Simulation summary

When MgHfNb2 [Pmm2] (at 8 GPa) is calculated with SCAN, the calculated bandgap energy is 0.00 eV.
We ran vdW-DF2 on rhombohedral CdF$_{6}$Li$_{2}$Zn [#146] (-1.5% biaxial strain in the (11-20) plane, other dimensions held) and found that its calculated bandgap energy is 4.00 eV.
When rhombohedral CdCl$_{2}$ [#166] is calculated with HSE06, the calculated bandgap energy is 4.84 eV. When CdCl2 (R-3m) is measured, the band gap is 6.4 eV (single crystal, near-normal-incidence reflectance).
We ran PBE on BaPbZrNbO6 [P4/nmm] and found that its calculated bandgap energy is 0.00 eV.
When orthorhombic Ag$_{2}$Se [#64] (on the lattice of Ag2Te) is calculated with r²SCAN, the calculated bandgap energy is 0.00 eV. In experiments on unstrained Ag2Se (phase not stated), the band gap is 0.15 eV (298 K, direct).
When trigonal B$_{2}$Br$_{8}$Mg [#164] (at 2 GPa) is calculated with rSCAN, the calculated bandgap energy is 1.81 eV.
We ran LDA on monoclinic ordered Zr$_{0.5}$Ti$_{0.5}$O$_{2}$ [#4] (+1.5% uniaxial strain along [010]) and found that its calculated bandgap energy is 2.52 eV. In experiments on unstrained Zr0.5Ti0.5O2 (alloy, Pbcn), the band gap is 3.65 eV (diffuse reflectance at room temperature).
We ran GW (G₀W₀@PBE) on InAl5P6 [P3m1] and found that its calculated bandgap energy is 1.74 eV.
We ran PBEsol on NbHfPb₂O₆ [P4/mmm] (+0.75% isotropic strain within the (100) plane) and found that its calculated bandgap energy is 0.00 eV.
We ran PBEsol on K2TaNbO6 [Fm-3m] (at 7.5 GPa) and found that its calculated bandgap energy is 1.90 eV. Measurements on KTa0.5Nb0.5O3 (alloy) at ambient pressure find a band gap of 3.6 eV.
We ran WC on gray As and found that its calculated bandgap energy is 0.00 eV. Measurements on As (amorphous) find a band gap of 1.18 eV (300 K).
We ran PBEsol on tetragonal HfNiSi$_{2}$Zr [#119] and found that its calculated bandgap energy is 0.00 eV.